BaSn2S5 (Pccn): calculated and measured properties

Volume: calculated: HSE06 26.08 Å³/atom; HSEsol 24.89 Å³/atom; PBEsol 24.81 Å³/atom; PBE 26.67 Å³/atom; vdW-DF2 28.23 Å³/atom; BLYP 29.05 Å³/atom; r²SCAN 26.03 Å³/atom; revPBE+D3 24.55 Å³/atom; SCAN 25.87 Å³/atom; rev-vdW-DF2 25.37 Å³/atom; r²SCAN+D4 25.51 Å³/atom; PBE0 26.07 Å³/atom; MS2 26.06 Å³/atom; LDA 23.89 Å³/atom | lab: 25.21 Å³/atom (293 K, diffraction)